{"compound": "orthorhombic Ti5Pd", "space_group": "Cmmm", "method": "TPSS", "average DOS within approximately ±0.4 eV of the Fermi level [states/eV per atom]": 1.468}
{"compound": "tetragonal FeCo3", "space_group": "P4/nmm", "system": "neutral Co monovacancy (V_Co) (next to 9 Co and 5 Fe), 32 atoms per supercell", "method": "r2SCAN+rVV10", "average DOS within approximately ±0.4 eV of the Fermi level [states/eV per atom]": 0.713, "spin polarization P close to the Fermi level [%]": -64.09, "net spin magnetization integrated over the cell [Bohr magnetons]": 66.48, "maximum local spin moment [Bohr magnetons]": 3.053}
{"compound": "monoclinic Sc13WSi14", "space_group": "C2", "method": "DFT (r2SCAN)", "average DOS within approximately ±0.4 eV of the Fermi level [states/eV per atom]": 0.480}
{"compound": "cubic Ta3W5", "space_group": "Im-3m", "system": "neutral W monovacancy (V_W) (next to 6 Ta and 2 W), 32 atoms per supercell", "method": "DFT (r2SCAN)", "average DOS within approximately ±0.4 eV of the Fermi level [states/eV per atom]": 0.614}
{"compound": "hexagonal Mg2FeGa3", "space_group": "P63/mmc", "method": "DFT (r2SCAN)", "average DOS within approximately ±0.4 eV of the Fermi level [states/eV per atom]": 0.377, "spin polarization P close to the Fermi level [%]": -29.26, "maximum local spin moment [Bohr magnetons]": 2.274}
{"compound": "filled skutterudite YRu4P12", "system": "Sb substituting for P (Sb_P), sublattice concentration 1/24", "method": "hybrid DFT (HSE06)", "remark": "doubtful: the average over energy may be far from the value at the Fermi level itself, and can even change the other way", "average DOS within approximately ±0.4 eV of the Fermi level [states/eV per atom]": 0.102}
{"compound": "rhombohedral Sc8SiAs3Te4", "space_group": "R-3m", "system": "neutral Si-on-Te antisite (Si_Te) (site 2 of 2), 32 atoms per supercell", "method": "DFT-PBEsol", "average DOS within approximately ±0.4 eV of the Fermi level [states/eV per atom]": 0.329}
{"compound": "Mg14ZrAl", "space_group": "Amm2", "method": "r2SCAN+rVV10", "average DOS within approximately ±0.4 eV of the Fermi level [states/eV per atom]": 0.439}
{"compound": "TaNb2N3", "space_group": "Imm2", "system": "C substituting for N (site 4 of 4), 1 in 12", "method": "SG4", "average DOS within approximately ±0.4 eV of the Fermi level [states/eV per atom]": 0.252}
{"compound": "Sr2Ca6Ir", "space_group": "Fm-3m", "system": "Cu substituting for Ir, 1 in 4", "method": "DFT (r2SCAN)", "average DOS within approximately ±0.4 eV of the Fermi level [states/eV per atom]": 0.893}
{"compound": "tetragonal ditantalum silicide", "space_group": "I4/mcm", "system": "W substituting for Si (W_Si), sublattice concentration 1/8", "method": "AM05", "average DOS within approximately ±0.4 eV of the Fermi level [states/eV per atom]": 0.698}
{"compound": "AgS2", "space_group": "Pa-3", "method": "DFT-PBEsol", "average DOS within approximately ±0.4 eV of the Fermi level [states/eV per atom]": 0.434}
{"compound": "tetragonal Zr2Cu2GeSiSb2", "space_group": "P-4m2", "method": "DFT-PBEsol", "average DOS within approximately ±0.4 eV of the Fermi level [states/eV per atom]": 0.255}
{"compound": "HfTaAg", "space_group": "P4/nmm", "system": "Mo substituting for Ta, 1 in 8", "method": "AM05", "average DOS within approximately ±0.4 eV of the Fermi level [states/eV per atom]": 0.793}
{"compound": "La6IrCo", "space_group": "R-3", "system": "Pd substituting for Co, 1 in 4", "method": "DFT (r2SCAN)", "average DOS within approximately ±0.4 eV of the Fermi level [states/eV per atom]": 1.097}
{"compound": "tetragonal Hf3Te2", "space_group": "I4/mmm", "system": "In substituting for Hf (In_Hf) (10-fold site), sublattice concentration 1/15", "method": "MS0", "average DOS within approximately ±0.4 eV of the Fermi level [states/eV per atom]": 0.526}
{"compound": "hexagonal Ti2Nb2GaC3", "space_group": "P63/mmc", "system": "Zr substituting for Ti (Zr_Ti), 25% Zr doping", "method": "DFT-PBEsol", "average DOS within approximately ±0.4 eV of the Fermi level [states/eV per atom]": 0.449}
{"compound": "SrCuO2", "space_group": "Cmcm", "system": "Co substituting for Cu, 1 in 8", "method": "hybrid DFT (HSE06)", "remark": "doubtful", "average DOS within approximately ±0.4 eV of the Fermi level [states/eV per atom]": 0.053, "spin polarization P close to the Fermi level [%]": -2.07, "net spin magnetization integrated over the cell [Bohr magnetons]": 2}
{"compound": "trigonal Zr3TiC2Sn2", "space_group": "P3m1", "system": "neutral Zr monovacancy (V_Zr) (site 2 of 3), 32 atoms per supercell", "method": "hybrid DFT (HSE06)", "average DOS within approximately ±0.4 eV of the Fermi level [states/eV per atom]": 0.270}
{"compound": "rhombohedral tantalum disulfide", "space_group": "R-3m", "system": "Ru substituting for Ta (Ru_Ta), sublattice concentration 1/8", "method": "rVV10", "average DOS within approximately ±0.4 eV of the Fermi level [states/eV per atom]": 0.380}
{"compound": "cubic HfCu4Al", "space_group": "F-43m", "system": "Ag substituting for Cu (Ag_Cu), sublattice concentration 1/16", "method": "DFT-PBEsol", "average DOS within approximately ±0.4 eV of the Fermi level [states/eV per atom]": 0.443}
{"compound": "tetragonal Ir4Cu", "space_group": "I4/m", "system": "Ag substituting for Ir (Ag_Ir), 3.12% Ag doping", "method": "HSEsol", "remark": "doubtful: the k-mesh, or the interpolation on it, may be too coarse", "average DOS within approximately ±0.4 eV of the Fermi level [states/eV per atom]": 0.594}
{"compound": "orthorhombic Ti4N", "space_group": "Cmmm", "system": "neutral Ti monovacancy (V_Ti) (14-fold site), 30 atoms per supercell", "method": "DFT (r2SCAN)", "average DOS within approximately ±0.4 eV of the Fermi level [states/eV per atom]": 0.836}
{"compound": "orthorhombic La2Rh3PtP4", "space_group": "C222", "system": "Ru substituting for Rh (Ru_Rh) (4-fold site), sublattice concentration 1/9", "method": "DFT-PBEsol", "average DOS within approximately ±0.4 eV of the Fermi level [states/eV per atom]": 0.475}
{"compound": "VNi", "space_group": "P4/nmm", "system": "neutral Ni vacancy, 32-atom cell", "method": "hybrid DFT (HSE06)", "average DOS within approximately ±0.4 eV of the Fermi level [states/eV per atom]": 0.589}
{"compound": "Fe3Si", "space_group": "Fm-3m", "method": "hybrid DFT (HSE06)", "average DOS within approximately ±0.4 eV of the Fermi level [states/eV per atom]": 0.536, "spin polarization P close to the Fermi level [%]": -54.43, "maximum local spin moment [Bohr magnetons]": 2.799, "experiment": "ordered moment = 1.35 μB (DO3 ordered, for Fe, polarized neutron diffraction)"}
{"compound": "tetragonal La2Ir4Sn3Ge", "space_group": "P-4m2", "method": "TASK", "average DOS within approximately ±0.4 eV of the Fermi level [states/eV per atom]": 0.460}
{"compound": "trigonal Ba3ScHf2O9", "space_group": "P-3m1", "system": "neutral Ba monovacancy (V_Ba) (site 1 of 2), 30 atoms per supercell", "method": "SCAN+rVV10", "average DOS within approximately ±0.4 eV of the Fermi level [states/eV per atom]": 0.767}
{"compound": "cubic CoGaSn", "space_group": "F-43m", "method": "revTPSS", "average DOS within approximately ±0.4 eV of the Fermi level [states/eV per atom]": 0.692}
{"compound": "orthorhombic CuNi3Al6", "space_group": "Amm2", "method": "HISS", "average DOS within approximately ±0.4 eV of the Fermi level [states/eV per atom]": 0.145}
{"compound": "triclinic YZr4O9", "space_group": "P1", "method": "hybrid DFT (HSE06)", "remark": "doubtful: the average over energy may be far from the value at the Fermi level itself, and can even change the other way", "average DOS within approximately ±0.4 eV of the Fermi level [states/eV per atom]": 0.182}
{"compound": "rhombohedral MgY4AuZn2", "space_group": "R-3m", "system": "Ag substituting for Mg (Ag_Mg), sublattice concentration 1/4", "method": "DFT (r2SCAN)", "average DOS within approximately ±0.4 eV of the Fermi level [states/eV per atom]": 0.694}